Crystal; Space group; lab value; Functional; ΔHf [eV atom⁻¹]
YAu2; I4/mmm; formation enthalpy -253.8 kJ/mol, or -0.8768 eV/atom (high-temperature direct synthesis calorimetry); r²SCAN; -0.92
6H-Cl3MnRb; -; formation enthalpy -224.7 kcal/mol, or -1.949 eV/atom (hexagonal, hexagonal BaTiO3 type, 298 K, solution calorimetry); r2SCAN+rVV10; -1.98
Ba2BiCoO6; No. 139; -; r2SCAN+U; -2.00
AlCu2GaS4; No. 112; -; r²SCAN; -0.83